Simulation summary

tetragonal TaScSr2O6 (P4/mmm, No. 123)
functional: CHGNet 0.3.0 (machine-learned potential)
mean atomic volume: 14 Å³/atom

trigonal AlGa2N3 (P-3m1, No. 164), at 8 GPa
functional: PET-OMat-S (machine-learned potential)
mean atomic volume: 9 Å³/atom

YScMn2O6 (P-3m1)
functional: MACE-MPA-0 (machine-learned potential)
remark: not the ground state
mean atomic volume: 12 Å³/atom

trigonal ReMoW2S8 (P3m1, No. 156), -0.8% (0001) biaxial strain
functional: PBE+D3(BJ)
mean atomic volume: 17 Å³/atom

CdSiN2 (R3m), at 16 GPa
functional: rSCAN
mean atomic volume: 11 Å³/atom

monoclinic AlGaCu3Ce (P2/m, No. 10), +2.4% (010) biaxial strain
functional: PET-OMat-S (machine-learned potential)
mean atomic volume: 17 Å³/atom

orthorhombic Pt2GeSi (Pmc21, No. 26), -1.5% (001) biaxial strain
functional: r2SCAN
mean atomic volume: 16 Å³/atom

cubic FeMg2H6 (Fm-3m, No. 225)
functional: PBE
mean atomic volume: 7 Å³/atom
observed: volume 7.38 Å³/atom (diffraction)

cubic AgNiIn2 (F-43m, No. 216)
functional: PBEsol
mean atomic volume: 18 Å³/atom

rhombohedral Ti2AlCuO6 (R3, No. 146), -0.75% (0001) biaxial strain
functional: rigid-ion Morse (force field)
mean atomic volume: 9 Å³/atom

orthorhombic Zn2CdMgO4 (Amm2, No. 38)
functional: PBEsol
mean atomic volume: 13 Å³/atom

cubic In2PtLi (Fm-3m, No. 225)
functional: PBE
mean atomic volume: 18 Å³/atom

tetragonal Sn2Si3Ge5 (I-4m2, No. 119)
functional: MACE-MPA-0 (machine-learned potential)
mean atomic volume: 24 Å³/atom

trigonal SnTiS4 (P-3m1, No. 164), +2.4% (0001) biaxial strain
functional: PBE+D3(BJ)
mean atomic volume: 21 Å³/atom

NaScHf2O6 (Pmm2)
functional: PBEsol
mean atomic volume: 13 Å³/atom

SnGe3Si2N8 (Pm), -0.5% biaxial strain in the (001) plane
functional: PBE
mean atomic volume: 13 Å³/atom

rhombohedral Co2NF (R3m, No. 160)
functional: rev-vdW-DF2
mean atomic volume: 11 Å³/atom

rhombohedral SnMg2SiO6 (R3, No. 146), +3% (0001) biaxial strain
functional: r2SCAN
mean atomic volume: 10 Å³/atom

CdI2-type MgI2
functional: PBEsol+D3
mean atomic volume: 33 Å³/atom
observed: volume 34.18 Å³/atom (150 K, diffraction)

4H-SiC (P63mc), +4.5% biaxial strain in the (0001) plane
functional: AM05
mean atomic volume: 11 Å³/atom
observed: unstrained SiC (R3m): volume 10.33 Å³/atom (diffraction)

cubic CuCl (Fm-3m, No. 225)
functional: optB88-vdW
mean atomic volume: 17 Å³/atom
observed: CuCl (P63mc): volume 21.25 Å³/atom (diffraction)

orthorhombic La2S3 (Pnma, No. 62), +1% (001) biaxial strain
functional: PBE
mean atomic volume: 26 Å³/atom
observed: unstrained La2S3 (Pnma): volume 25.78 Å³/atom (diffraction)

hexagonal ReO3 (P6322, No. 182), +3% (0001) biaxial strain
functional: PBEsol
mean atomic volume: 12 Å³/atom
observed: unstrained ReO3 (Pm-3m): volume 13.02 Å³/atom (diffraction)

anatase TiO2, -1% (001) biaxial strain
functional: Buckingham (force field)
mean atomic volume: 11 Å³/atom
observed: unstrained TiO2 (I41/amd): volume 11.36 Å³/atom (diffraction)

orthorhombic NbTiO4 (Cmmm, No. 65)
functional: PBEsol
mean atomic volume: 11 Å³/atom

tetragonal SnPbRb2I6 (P4/mmm, No. 123)
functional: PET-MAD-S 1.6 (machine-learned potential)
mean atomic volume: 49 Å³/atom

cubic Pd (Fm-3m, No. 225)
functional: r2SCAN
mean atomic volume: 15 Å³/atom
observed: volume 14.71 Å³/atom (diffraction)

hexagonal CuPd2Sb (P-6m2, No. 187)
functional: PET-MAD-S 1.6 (machine-learned potential)
mean atomic volume: 18 Å³/atom

Ag6ZnSn (Pmm2), +2.4% biaxial strain in the (100) plane
functional: PET-OMAD-S (machine-learned potential)
mean atomic volume: 17 Å³/atom

monoclinic Ru2NbZrSi2 (Pm, No. 6)
functional: PET-OMAD-S (machine-learned potential)
mean atomic volume: 15 Å³/atom

tetragonal Pd2CaAs2 (I4/mmm, No. 139), +3% (001) biaxial strain
functional: PBE
mean atomic volume: 20 Å³/atom

orthorhombic InSc5Y2N8 (Cmmm, No. 65)
functional: PBEsol
mean atomic volume: 12 Å³/atom